First-principles data

formula & space group & system & theory & remark & result & lab value \\
\hline
anti-NiAs-type niobium nitride & - & - & DFT (PBEsol) & - & electronic DOS in a window of about ±0.2 eV centered on the Fermi energy 0.315 states/eV per atom; mean magnitude of the group velocity on the Fermi surface 4.226 10⁵ m/s & - \\
Bi2Se2Te & - & atomically thin sheet & hybrid DFT (HSE06) & - & conduction band minimum below the vacuum level 4.57 eV & - \\
ordered ZnS0.25Se0.5Te0.25 & P3m1 & - & AM05 & - & conduction-band effective mass 0.12 mₑ & - \\
SnO2 (tin dioxide) & I41/amd & on the lattice of TiO2 & DFT (PBE) & - & average nearest-neighbor distance ⟨dNN⟩ 1.940 angstrom; mean Sn-site bond distance (CN = 6) 1.974 angstrom & - \\
NaC (sodium carbide) & I41/acd & - & DFT (PBEsol) & - & K0 31 GPa & - \\
Li3Bi (lithium bismuthide) & P63/mmc & -2.4% uniaxial strain along [0001] & GW (G0W0 from PBE) & - & calculated smallest direct gap 1.543 eV & - \\
SnPbZr2O6 & Pmm2 & - & DFT (PBE) & - & conduction-band effective mass 0.35 mₑ & - \\
La3Rh2 & R-3 & - & DFT (LDA) & - & electronic DOS in a window of about ±0.4 eV centered on the Fermi energy 0.838 states/eV per atom & - \\
ordered Hf0.5Zr0.5O2 & P21/c & - & DFT (LDA) & - & calculated band gap Eg 3.58 eV & - \\
CoFe6 & C2/m & -1.5% uniaxial strain along [001] & DFT (PBE) & - & cell volume per atom 11.4 A^3/atom & - \\
AlAsTi & Fdd2 & +1.2% biaxial strain in the (001) plane & DFT (r2SCAN) & - & maximum distance from Ti to its first-shell neighbors 2.925 angstrom; lattice strain Δd/d0 of the (001) planes -0.331 % & - \\
GeLi8O8Ti & Amm2 & - & SevenNet-0 (machine-learned potential) & - & formation energy per atom -2.22 eV atom⁻¹ & - \\
Heusler YAu2In & Fm-3m & - & DFT (PBEsol) & - & electronic DOS in a window of about ±0.2 eV centered on the Fermi energy 0.410 states/eV per atom; mean magnitude of the group velocity on the Fermi surface 8.353 10⁵ m/s & - \\
Mn2Si2Sm & I4/mmm & -2% biaxial strain in the (001) plane & DFT (LDA) & - & electronic DOS in a window of about ±0.2 eV centered on the Fermi energy 2.392 states/eV per atom; degree of spin polarisation around EF 80.14 %; largest local magnetic moment (spin contribution) 5.378 μB & - \\
LiMoSe2 & R-3m & - & PET-OMAD-S (machine-learned potential) & without LO-TO splitting & highest-frequency Γ mode without LO–TO splitting 319 cm-1 & - \\
Al4As5Ga2P & Cm & - & GFN1-xTB (tight binding) & - & cell volume per atom 22.2 A^3/atom & - \\
MgO & P63mc & - & DFT (PBE) & - & conduction-band effective mass 0.34 mₑ & - \\
WMoS4 & R3m & +3% biaxial strain in the (0001) plane & PBE+D3(BJ) & - & calculated smallest direct gap 1.242 eV & unstrained WMoS4 (alloy, P63/mmc): smallest direct gap = 1.85 eV (photoluminescence) \\
alpha-quartz SiO2 & P3221 & - & non-SCC DFTB (tight binding) & - & cell volume per atom 12.3 A^3/atom & volume = 12.55 Å³/atom (diffraction) \\
MgI2 (magnesium iodide) & - & atomically thin sheet, +1.6% uniaxial strain in its plane, at right angles to a shortest lattice vector & DFT (PBEsol) & - & strain energy 1.062 meV per atom; uniaxial stress (tension positive) 0.444 N/m & - \\
Hf2TiGeO8 & Cm & - & GW (G0W0 from PBE) & - & calculated smallest direct gap 5.154 eV & - \\
ordered KTa0.5Nb0.5O3 & Fm-3m & - & MACE-MPA-0 (machine-learned potential) & - & min. optical phonon freq. at Γ (imag. as negative) -137.9 cm-1 & - \\
CoFe9Pd2 & P4/mmm & +1.5% biaxial strain in the (001) plane, other dimensions held & DFT (LDA) & - & magnetization M 2.17 μB per atom & - \\
PtSiV & F-43m & - & MACE-MPA-0 (machine-learned potential) & - & cell volume per atom 16.1 A^3/atom & - \\
AlGeMn3 & Pm-3m & at 10 GPa & DFT (PBE) & - & magnetization M 1.77 μB per atom & - \\
Cs2Pb2Cl3I3 & Pmm2 & at 1 GPa & DFT (PBE) & - & cell volume per atom 42.7 A^3/atom & - \\
AlGa2LuO6 & R3 & - & DFT (PBE) & - & conduction-band effective mass 0.32 mₑ & - \\
Ge3Si3N8 & Imm2 & -1% biaxial strain in the (001) plane & GLLB-SC & - & calculated smallest direct gap 3.860 eV & - \\
ordered In0.75Al0.25Sb0.5As0.5 & C2 & -0.8% biaxial strain in the (100) plane & DFT (r2SCAN) & - & maximum distance from In to its first-shell neighbors 2.822 angstrom; lattice strain Δd/d0 of the (100) planes 0.836 % & - \\
SnGe4SeTe4 & Cm & - & AM05 & doubtful: it includes the strain energy of another functional's geometry & formation energy per atom -0.14 eV atom⁻¹ & - \\
CaCuMgS3 & P-6 & - & DFT (PBE) & - & electronic DOS in a window of about ±0.2 eV centered on the Fermi energy 0.524 states/eV per atom & - \\
AlN3ScY & Imm2 & - & DFT (PBE) & - & directionally averaged hole effective mass (harmonic mean) 0.419 mₑ & - \\